Computed values

FeSb₂O₆ (P4₂/mnm); PBEsol+DMFT; largest lasting moment of a d shell in the paramagnet 3.834 μB; largest instantaneous moment of a d shell 3.862 μB
Y₂SSe₂ (Immm); WC; hole mass (harmonic mean over directions) 0.395 m_e
MgCu₂SiSSe₃ (Cm), (010) slab, 11.9 Å thick film; SCAN+rVV10; ionization potential 5.60 eV
Ta₂RuPt (C2/m), (001) slab, 14.5 Å thick film; r²SCAN; work function 4.27 eV
FrYPo₂ (P6₃/mmc), I_Po defect, 6.25% I doping; PBEsol; calculated widest gap near the Fermi level 0.788 eV; calculated gap between filled and empty levels 0.000 eV
Cs2NaAs (P63/mmc); HSEsol; calculated band gap 0.69 eV
CaMnIrGe2 (I-4m2), (100) surface, 6.0 Å film; LDA (remark: doubtful: it includes the strain energy of another functional's geometry); surface energy 1.81 J/m2
C14 Laves phase ScTc₂, (10-10) slab, 4.5 Å thick film; r²SCAN; surface energy 2.40 J/m2
ordered GaP₀.₂₅As₀.₇₅ (Cm), neutral As_P defect (site 1 of 2), 32 atoms per supercell; HSE06; calculated widest gap near the Fermi level 1.677 eV; calculated gap between filled and empty levels 1.677 eV [experiment: GaP0.25As0.75 (alloy, F-43m): band gap = 1.72 eV (film, photoluminescence)]
AlSF (P3m1); r2SCAN+D3(BJ); hole mass (harmonic mean over directions) 1.944 m_e
cubic perovskite strontium ferrate(IV), La_Sr defect, on 1 of 7 sublattice sites; r²SCAN; density of states within about 0.4 eV of the Fermi level 0.183 states/eV per atom; spin polarisation near the Fermi level 1.91 %; net spin moment of the cell 27.81 μB; largest spin moment on one atom 3.352 μB
Cd₃SnSe₄ (I-42m), Ga_Sn defect, on 1 of 4 sublattice sites; LDA (remark: doubtful: it includes the strain energy of another functional's geometry); substitution energy -0.27 eV